DFT results

| compound | space group | system | functional | remark | result | experiment |
|---|---|---|---|---|---|---|
| fluorite-type SrCl₂ | - | - | PBEsol | - | cell parameter a 6.914 Å; calculated density 3.185 g/cc; average nearest-neighbor distance ⟨d_NN⟩ 2.994 Å; min. Cl–1NN distance 2.994 Å; longest center-to-vertex distance in the Cl coordination polyhedron 2.994 Å | a = 6.977 Å (fluorite type), density 3.094 g/cm³ |
| W-Ru-Ir compound WRuIr₂ | Ama2 | - | r²SCAN | - | cell parameter a 4.374 Å; b 9.493 Å; unit cell dimension c 5.502 Å; calculated density 19.46 g/cc; average nearest-neighbor distance ⟨d_NN⟩ 2.694 Å | - |
| TiPt₂Se₄Te₂ | P3̄m1 | +2% uniaxial strain along [11-20] | r²SCAN+D3(BJ) | - | cell parameter a 3.793 Å; unit cell dimension c 16.44 Å; calculated density 8.079 g/cc; average nearest-neighbor distance ⟨d_NN⟩ 2.580 Å; min. Pt–1NN distance 2.544 Å; longest center-to-vertex distance in the Pt coordination polyhedron 2.632 Å | - |
| Mo2S2SeTe | Cm | -2% biaxial strain in the (100) plane | r²SCAN+D3(BJ) | - | cell parameter a 13.20 Å; b 3.227 Å; unit cell dimension c 5.577 Å; calculated density 6.528 g/cc; average nearest-neighbor distance ⟨d_NN⟩ 2.464 Å; min. S–1NN distance 2.393 Å | - |
| Cd₂Zn₃Se₃Te₂ | R3m | - | r²SCAN | - | cell parameter a 4.253 Å; unit cell dimension c 52.58 Å; calculated density 5.524 g/cc; average nearest-neighbor distance ⟨d_NN⟩ 2.555 Å; min. Te–1NN distance 2.623 Å; longest center-to-vertex distance in the Te coordination polyhedron 2.798 Å | - |
| ScAl2N3 | I-4m2 | - | r²SCAN | - | cell parameter a 3.202 Å; unit cell dimension c 13.70 Å; calculated density 3.333 g/cc; average nearest-neighbor distance ⟨d_NN⟩ 1.942 Å; min. Sc–1NN distance 2.075 Å; longest center-to-vertex distance in the Sc coordination polyhedron 2.075 Å | - |
| RbPbIrH6 | P3m1 | - | r²SCAN | - | cell parameter a 5.137 Å; unit cell dimension c 5.651 Å; calculated density 6.313 g/cc; average nearest-neighbor distance ⟨d_NN⟩ 1.884 Å | - |
| ScInAl₂N₄ (scandium indium aluminum nitride) | P2/m | +1% biaxial strain in the (001) plane | r²SCAN | - | cell parameter a 5.311 Å; b 3.092 Å; unit cell dimension c 5.322 Å; calculated density 5.434 g/cc; average nearest-neighbor distance ⟨d_NN⟩ 2.124 Å; min. In–1NN distance 2.261 Å | - |
| Cs₂KCo₃Se₆ (cesium potassium cobalt selenide) | C2/m | -2.4% biaxial strain in the (100) plane | HSE06 | - | cell parameter a 6.507 Å; b 10.86 Å; unit cell dimension c 7.801 Å; calculated density 5.939 g/cc; average nearest-neighbor distance ⟨d_NN⟩ 2.639 Å; min. Se–1NN distance 2.412 Å | - |
| NaPtPS₄ | I4/mcm | - | r²SCAN | - | cell parameter a 7.318 Å; unit cell dimension c 12.45 Å; calculated density 3.760 g/cc; average nearest-neighbor distance ⟨d_NN⟩ 2.249 Å; min. Pt–1NN distance 2.332 Å; longest center-to-vertex distance in the Pt coordination polyhedron 2.332 Å | - |
| Sr₃Sc₂O₅Te | P4/mmm | - | r²SCAN | - | cell parameter a 4.131 Å; unit cell dimension c 11.17 Å; calculated density 4.884 g/cc; average nearest-neighbor distance ⟨d_NN⟩ 2.336 Å | - |
| ordered Ga₀.₅Al₀.₅P | R3m | at 6 GPa | r²SCAN | - | cell parameter a 3.787 Å; unit cell dimension c 18.55 Å; calculated density 3.431 g/cc; average nearest-neighbor distance ⟨d_NN⟩ 2.318 Å; min. Al–1NN distance 2.317 Å; longest center-to-vertex distance in the Al coordination polyhedron 2.321 Å | - |
| KCoO₂ (potassium cobalt oxide) | P4/nmm | -2% biaxial strain in the (001) plane | HSE06 | not the ground state | cell parameter a 3.730 Å; unit cell dimension c 8.159 Å; calculated density 3.805 g/cc; average nearest-neighbor distance ⟨d_NN⟩ 2.031 Å; min. O–1NN distance 1.724 Å; longest center-to-vertex distance in the O coordination polyhedron 2.017 Å | unstrained KCoO2 (tetragonal, P4/nmm): a = 3.81, c = 7.91 Å (powder diffraction), density 3.65 g/cm³ (powder, directly measured, not X-ray density) |
| trirutile MgTa₂O₆ | - | +3% biaxial strain in the (001) plane | r²SCAN | - | cell parameter a 4.866 Å; unit cell dimension c 9.047 Å; calculated density 7.476 g/cc; average nearest-neighbor distance ⟨d_NN⟩ 1.994 Å; min. O–1NN distance 1.971 Å; longest center-to-vertex distance in the O coordination polyhedron 2.166 Å | unstrained MgTa2O6 (tri-rutile, P42/mnm): a = 4.719, c = 9.2 Å (powder, diffraction) |
| Al₃P₂As | I4̄m2 | at 2 GPa | r²SCAN | - | cell parameter a 3.889 Å; unit cell dimension c 16.49 Å; calculated density 2.901 g/cc; average nearest-neighbor distance ⟨d_NN⟩ 2.372 Å; min. Al–1NN distance 2.363 Å; longest center-to-vertex distance in the Al coordination polyhedron 2.418 Å | - |
| LiNbO3-type ZnTiO3 | R3c | +1.5% biaxial strain in the (0001) plane | r²SCAN | - | cell parameter a 5.159 Å; unit cell dimension c 13.57 Å; calculated density 5.135 g/cc; average nearest-neighbor distance ⟨d_NN⟩ 1.899 Å; min. Ti–1NN distance 1.866 Å; longest center-to-vertex distance in the Ti coordination polyhedron 1.866 Å | unstrained ZnTiO3 (R3c): a = 5.095, c = 13.718 Å (powder X-ray diffraction); unstrained ZnTiO3 (R-3): density 5.16 g/cm³ |
| V₂S₅ (vanadium sulfide) | P2₁/m | - | r²SCAN+D3(BJ) | - | cell parameter a 7.517 Å; b 4.464 Å; unit cell dimension c 8.391 Å; calculated density 3.094 g/cc; average nearest-neighbor distance ⟨d_NN⟩ 2.150 Å; lattice angle β of the conventional cell 92.04 deg | V2S5 (phase not stated): density 3 g/cm³ (specific gravity) |
| Re₃Si₄ (rhenium silicide) | I4/mmm | at 4 GPa | r²SCAN | - | cell parameter a 3.042 Å; unit cell dimension c 19.38 Å; calculated density 12.43 g/cc; average nearest-neighbor distance ⟨d_NN⟩ 2.510 Å; min. Si–1NN distance 2.464 Å; longest center-to-vertex distance in the Si coordination polyhedron 3.042 Å | - |
| LiCa₂AgCl₆ (lithium calcium silver chloride) | R3 | - | r²SCAN | - | cell parameter a 6.774 Å; unit cell dimension c 18.54 Å; calculated density 2.756 g/cc; average nearest-neighbor distance ⟨d_NN⟩ 2.620 Å | - |
| SnGeSSe₃ | P3m1 | - | r²SCAN+D3(BJ) | - | cell parameter a 3.669 Å; unit cell dimension c 12.25 Å; calculated density 5.353 g/cc; average nearest-neighbor distance ⟨d_NN⟩ 2.592 Å | - |
| ilmenite-type ZnSnO₃ | R3̄ | -1.5% biaxial strain in the (0001) plane | r²SCAN | - | cell parameter a 5.220 Å; unit cell dimension c 14.25 Å; calculated density 6.876 g/cc; average nearest-neighbor distance ⟨d_NN⟩ 2.018 Å; min. Sn–1NN distance 2.025 Å; longest center-to-vertex distance in the Sn coordination polyhedron 2.110 Å | unstrained ZnSnO3 (R-3): a = 5.284, c = 14.091 Å (powder, X-ray diffraction) |
| PbSiGe6 | I-4 | +1% biaxial strain in the (001) plane | r²SCAN | - | cell parameter a 5.855 Å; unit cell dimension c 11.50 Å; calculated density 5.652 g/cc; average nearest-neighbor distance ⟨d_NN⟩ 2.485 Å; min. Pb–1NN distance 2.684 Å; longest center-to-vertex distance in the Pb coordination polyhedron 2.684 Å | - |
| Ni-Cu-Ga compound NiCuGa | Amm2 | - | r²SCAN | - | cell parameter a 4.047 Å; b 5.012 Å; unit cell dimension c 8.264 Å; calculated density 7.607 g/cc; average nearest-neighbor distance ⟨d_NN⟩ 2.403 Å | - |
| CsCl₃ (cesium chloride) | R3̄m | - | r²SCAN | - | cell parameter a 6.221 Å; unit cell dimension c 11.57 Å; calculated density 3.073 g/cc; average nearest-neighbor distance ⟨d_NN⟩ 2.598 Å; average distance from Cl to the nearest atom 2.303 Å | - |
| AlB₂PAs₂ | Imm2 | +2% uniaxial strain along [010] | PBEsol | - | cell parameter a 3.505 Å; b 10.74 Å; unit cell dimension c 5.052 Å; calculated density 4.006 g/cc; average nearest-neighbor distance ⟨d_NN⟩ 2.083 Å; min. Al–1NN distance 2.311 Å | - |
| delta-AuSn | - | - | r²SCAN | - | cell parameter a 4.357 Å; unit cell dimension c 5.595 Å; calculated density 11.40 g/cc; average nearest-neighbor distance ⟨d_NN⟩ 2.838 Å; min. NN distance for Au 2.798 Å | a = 4.323, c = 5.523 Å (NiAs (B8) type, powder, X-ray diffraction), density 11.74 g/cm³ (δ, NiAs type) |
| LaZnPO | R3̄m | - | HSE06 | - | cell parameter a 4.034 Å; unit cell dimension c 31.52 Å; calculated density 5.635 g/cc; average nearest-neighbor distance ⟨d_NN⟩ 2.421 Å; min. Zn–1NN distance 2.432 Å; longest center-to-vertex distance in the Zn coordination polyhedron 2.543 Å | - |
| CdO (cadmium oxide) | R3m | -2% uniaxial strain along [0001] | r²SCAN | - | cell parameter a 3.645 Å; unit cell dimension c 25.37 Å; calculated density 6.577 g/cc; average nearest-neighbor distance ⟨d_NN⟩ 2.190 Å; min. Cd–1NN distance 2.188 Å; longest center-to-vertex distance in the Cd coordination polyhedron 2.221 Å | unstrained CdO (rock-salt, Fm-3m): density 8.15 g/cm³ |
| ordered Mg₀.₆Zn₀.₄Te | I4̄m2 | - | r²SCAN | - | cell parameter a 4.460 Å; unit cell dimension c 31.84 Å; calculated density 4.413 g/cc; average nearest-neighbor distance ⟨d_NN⟩ 2.719 Å; min. Te–1NN distance 2.677 Å; longest center-to-vertex distance in the Te coordination polyhedron 2.785 Å | - |
| Ga₆P₅As | P4̄m2 | - | r²SCAN | - | cell parameter a 3.880 Å; unit cell dimension c 16.45 Å; calculated density 4.344 g/cc; average nearest-neighbor distance ⟨d_NN⟩ 2.371 Å | - |
| rock salt HfC | - | - | r²SCAN | - | cell parameter a 4.641 Å; calculated density 12.66 g/cc; average nearest-neighbor distance ⟨d_NN⟩ 2.320 Å | a = 4.64 Å (powder, X-ray diffraction), density 12.7 g/cm³ (cubic) |
| SiC | Cmmm | at 3 GPa | r²SCAN+D3(BJ) | - | cell parameter a 3.719 Å; b 9.600 Å; unit cell dimension c 3.124 Å; calculated density 2.388 g/cc; average nearest-neighbor distance ⟨d_NN⟩ 1.613 Å; min. C–1NN distance 1.367 Å | SiC (2H wurtzite, P63mc) at ambient pressure: density 3.2 g/cm³ (single crystal, X-ray density, X-ray diffraction) |